Computed values

| formula | symmetry | case | lab value | functional | atomic volume [A^3/atom] |
|---|---|---|---|---|---|
| HfTaAl₂ | No. 65 | - | - | r2SCAN | 17 |
| ordered Hf₀.₂₅Zr₀.₇₅Ga | No. 8 | - | - | HSE06 | 19 |
| SnO | Pmn21 | +1% biaxial strain in the (001) plane | unstrained SnO (P4/nmm): volume = 17.46 Å³/atom (diffraction) | rVV10 | 20 |
| Ca₂ZnSnN | No. 123 | - | - | r²SCAN+D3(BJ) | 20 |